Within optB88-vdW, CsCl-type RuTi is found to have a formation energy of -0.79 eV per atom. When it is measured, the formation enthalpy is -154 kJ/mol (calorimetry). orthorhombic AlInN$_{2}$ (space group #26) was studied in DFT (PBE), where its formation energy equals -0.58 eV per atom. Within MACE-MPA-0 (machine-learned potential), trigonal AlBiAu$_{2}$O$_{4}$ (space group #164) is found to have a formation energy of -1.21 eV per atom. Within revPBE, marcasite iron ditelluride (remark: doubtful: it includes the strain energy of another functional's geometry) is found to have a formation energy of -0.14 eV per atom. In experiments on it, the formation enthalpy is -17.2 kcal/mol (298 K). tetragonal Sn$_{2}$Ba$_{3}$Te$_{7}$ (space group #139) was studied in DFT (PBEsol), where its formation energy equals -0.85 eV per atom. hexagonal RuGe (space group #194) (optimized from the NiAs prototype) was studied in SCAN (remark: doubtful: it includes the strain energy of another functional's geometry), where its formation energy equals -0.23 eV per atom. Within DFT-LDA, Cd2ZrTiO6 (space group R3) (remark: doubtful: it includes the strain energy of another functional's geometry) is found to have a formation energy of -2.56 eV per atom. orthorhombic NiFe$_{2}$Cr$_{2}$ (space group #42) was studied in PET-OMat-S (machine-learned potential), where its formation energy equals 0.04 eV per atom.